Calculated properties

DFT-PBE gives Ca1 O6 Sn1 Sr1 Ti1 (Pmmm) (at a pressure of 2.5 GPa) a mean atomic volume of 13 Å³ per atom.
r2SCAN+rVV10 gives Cd2 S1 Se1 (P-4m2) a mean atomic volume of 27 Å³ per atom.
DFT-PBE predicts that C1 Ca1 N2 (R-3m) has a static εr of 8.
HSE06@PBE predicts that CdAlS2Cl (P2/m) has a theoretical minimum direct energy gap of 2.465 eV.
rVV10 gives a freestanding sheet of RhO2 (rhodium oxide) (cell parameters taken from PtO2) a density of electronic states g(E) within roughly 0.2 eV on either side of the Fermi level of 1.003 states/eV per atom.
GFN1-xTB (tight binding) predicts that beta-CuCl (-3% [11-20] uniaxial strain) has a mean atomic volume of 21 Å³ per atom. As measured, unstrained CuCl (P63mc) has a volume of 21.25 Å³/atom (diffraction).
PET-OMat-S (machine-learned potential) predicts that In2GaAl3N6 (indium gallium aluminum nitride) (Cm) has a Debye temperature derived from elastic moduli of 598.1 K.
SCAN predicts that layered hexagonal AlN (+1.2% [0001] uniaxial strain) has a theoretical minimum direct energy gap of 3.754 eV. In experiments on AlN (F-43m), the smallest direct gap is 5.93 eV (film, spectroscopic ellipsometry).
PW91 gives HfZrMo2O8 (hafnium zirconium molybdenum oxide) (P2/m) a largest local spin magnetic moment μ_spin of 1.799 μB.
DFT-r2SCAN predicts that O8 Si1 Zr3 (P-43m) has a mean atomic volume of 11 Å³ per atom.
GW (G₀W₀@PBE) gives RuS2 (ruthenium sulfide) (Pnnm) a theoretical bandgap of 0.9 eV. In experiments on RuS2 (Pa-3), the band gap is 1.4 eV.
PET-OMat-S (machine-learned potential) predicts that NiCu2 (I4/mmm) has a heat of formation of 0.0 eV/atom.
HSE06@PBE gives marcasite-type RuP2 (Pnnm) (+3% [100] uniaxial strain) a theoretical minimum direct energy gap of 1.639 eV.
DFT-PBEsol predicts that As3 Ga1 In3 Sb1 (Amm2) has a mean atomic volume of 28 Å³ per atom.
WC predicts that LaNbO4 (lanthanum niobium oxide) (P2/c) has a mean atomic volume of 14 Å³ per atom. When LaNbO4 (C2/c) is measured, the volume is 13.85 Å³/atom (diffraction).
DFT-r2SCAN predicts that NbWO4 (niobium tungsten oxide) (I-4m2) (+0.8% (001) biaxial strain) has an εzz (z normal to the (001) plane) of -0.191 %.
PET-OMAD-S (machine-learned potential) gives ZrTiIr4 (F-43m) (at 10 GPa) a mean atomic volume of 15 Å³ per atom.
rev-vdW-DF2 predicts that Ta2O5 (tantalum oxide) (Cmmm) (+1% (001) biaxial strain) has a harmonic mean of the directional hole effective masses of 2.072 m0, an E(ε) − E(0) of 4.818 meV atom⁻¹ and a half-trace of the in-plane stress tensor (compression negative) of 5.480 GPa.
PBE+D3(BJ) predicts that Bi1 I2 Sb1 Se2 (Pmn21) (-1.5% (010) biaxial strain) has a lattice parameter a of 4.089 angstrom, a lattice constant b of 8.728 angstrom, a c-axis lattice parameter of 10.33 angstrom, a density ρ of 6.688 g/cc, an average nearest-neighbor distance of 2.870 angstrom and a shortest Sb–X distance (X in the first shell) of 2.643 angstrom.
DFT-r2SCAN predicts that PtRuGeSi (Pmn21) (remark: doubtful: it includes the strain energy of another functional's geometry) has a heat of formation of -0.5 eV/atom.
GFN1-xTB (tight binding) gives B20 CoSi a wavenumber of the lowest-lying optical phonon at the Brillouin zone centre (negative if imaginary) of 165.4 1/cm.
HSE06+D4 gives rhombohedral Sb2Se3 (remark: doubtful: the step to a band edge, which was taken from another method's bands, may not hold here) a theoretical bandgap of 0.0 eV. When Sb2Se3 (Pnma) is measured, the band gap is 1.2 eV (300 K).
SevenNet-0 (machine-learned potential) predicts that Fe5CoPtCu (P4/mmm) has a mean atomic volume of 12 Å³ per atom.
DFT-PBEsol gives Mg3ZnO4 (Pm-3m) an effective mass of electrons of 0.27 m0.